At the rVV10 level, C10H8 (P21/c) shows a calculated smallest valence-to-conduction band gap at the same k-point of 3.025 eV. In the lab, C10H8 (P21/c) shows a band gap of 5.0 eV (lower end of the quoted range of measured gaps).

According to GW (G0W0 from r2SCAN), CdAl<sub>2</sub>O<sub>4</sub> (cadmium aluminate) (P-42m, tetragonal) has a calculated smallest valence-to-conduction band gap at the same k-point of 4.905 eV.

At the HISS level, COS (R3m) shows a calculated smallest valence-to-conduction band gap at the same k-point of 6.929 eV.

According to PBEsol0, zinc-blende Si<sub>0.5</sub>Ge<sub>0.5</sub> (F-43m, cubic) (ε_[001] = -3.6%, uniaxial) has a calculated smallest valence-to-conduction band gap at the same k-point of 3.268 eV.

According to rVV10, C6Cl4S6Ru2 (C2/m) (at 2 GPa) has a calculated smallest valence-to-conduction band gap at the same k-point of 1.824 eV.

According to DD-RSH-CAM, AlLaAs<sub>2</sub>O<sub>6</sub> (R-3, rhombohedral) has a calculated smallest valence-to-conduction band gap at the same k-point of 5.164 eV.

At the HSE06+D3(BJ) level, C<sub>4</sub>H<sub>12</sub>F<sub>4</sub>O<sub>2</sub>S<sub>2</sub>Sn<sub>2</sub> (P-1, triclinic) (external pressure of 4.5 GPa) shows a calculated smallest valence-to-conduction band gap at the same k-point of 5.244 eV.

According to LDA, Si<sub>2</sub>HCl<sub>5</sub> (P2<sub>1</sub>/c, monoclinic) has a calculated smallest valence-to-conduction band gap at the same k-point of 4.683 eV.

At the SCAN0 level, SiTe (Cmc21) shows a calculated smallest valence-to-conduction band gap at the same k-point of 1.958 eV.

According to HSE06, SnTe (tin(II) telluride) (Pnma, orthorhombic) has a calculated smallest valence-to-conduction band gap at the same k-point of 0.981 eV. As measured, SnTe (rock salt, Fm-3m) has a band gap of 0.18 eV.

At the HSE06 level, HgAgSI (Pmma, orthorhombic) (+2.4% biaxial (001) strain at constant perpendicular cell length) shows a calculated smallest valence-to-conduction band gap at the same k-point of 2.328 eV and a direction-averaged hole mass m<sub>h</sub> (harmonic mean) of 1.595 mₑ.

At the RS-DDH level, Au<sub>2</sub>SiSe<sub>2</sub>S (Cmc2<sub>1</sub>, orthorhombic) shows a calculated smallest valence-to-conduction band gap at the same k-point of 2.363 eV.

According to PBEsol, sphalerite-type cadmium selenide has a calculated smallest valence-to-conduction band gap at the same k-point of 0.459 eV. In experiments on CdSe (F-43m), the band gap is 1.7 eV (zincblende, 300 K).

At the HSE06 level, ordered Ga<sub>0.2</sub>Al<sub>0.8</sub>P<sub>0.2</sub>As<sub>0.8</sub> (R3m, rhombohedral) (constrained to the InAl<sub>4</sub>PAs<sub>4</sub> lattice) shows a calculated smallest valence-to-conduction band gap at the same k-point of 1.991 eV.

According to HSE06, AlGa<sub>2</sub>B<sub>2</sub>As<sub>5</sub> (Cm, monoclinic) (+1% biaxial (010) strain at constant perpendicular cell length) has a calculated smallest valence-to-conduction band gap at the same k-point of 1.181 eV.

According to HSE06, Sr2Ag2PSb (P-6m2) (at 1.5 GPa) has a calculated smallest valence-to-conduction band gap at the same k-point of 0.380 eV.

At the HSE06 level, Mg<sub>2</sub>SiO<sub>4</sub> (magnesium orthosilicate) (C2/m, monoclinic) shows a calculated smallest valence-to-conduction band gap at the same k-point of 6.255 eV, a direction-averaged hole mass m<sub>h</sub> (harmonic mean) of 4.361 mₑ and a median optical transition energy of 14.41 eV. As measured, Mg2SiO4 (forsterite, Pnma) has a band gap of 8.7 eV (300 K, normal-incidence specular reflectance).

At the HSEsol level, Au<sub>2</sub>CO<sub>3</sub> (P2<sub>1</sub>/m, monoclinic) shows a calculated smallest valence-to-conduction band gap at the same k-point of 2.329 eV.

According to vdW-DF-cx, SNF<sub>3</sub> (Pnma, orthorhombic) has a calculated smallest valence-to-conduction band gap at the same k-point of 4.836 eV.

According to LAK, Pb<sub>2</sub>NaYS<sub>4</sub> (P2/m, monoclinic) (constrained to the YNaSn<sub>2</sub>S<sub>4</sub> lattice) has a calculated smallest valence-to-conduction band gap at the same k-point of 1.835 eV.

At the HSE06 level, ZnCd<sub>2</sub>S<sub>2</sub>Te (P3m1, trigonal) (uniaxial ε_[1-100] = +1.5%, ε<sub>⊥</sub> = 0) shows a calculated smallest valence-to-conduction band gap at the same k-point of 0.531 eV.

At the B3LYP level, CuMgCl<sub>3</sub> (R-3, rhombohedral) shows a calculated smallest valence-to-conduction band gap at the same k-point of 4.772 eV.

At the HSE06 level, Li<sub>2</sub>AgNaRb<sub>4</sub>Te<sub>4</sub> (I-42m, tetragonal) shows a calculated smallest valence-to-conduction band gap at the same k-point of 2.540 eV.

At the evGW0@r2SCAN level, SnCdO<sub>2</sub> (Imma, orthorhombic) shows a calculated smallest valence-to-conduction band gap at the same k-point of 1.879 eV.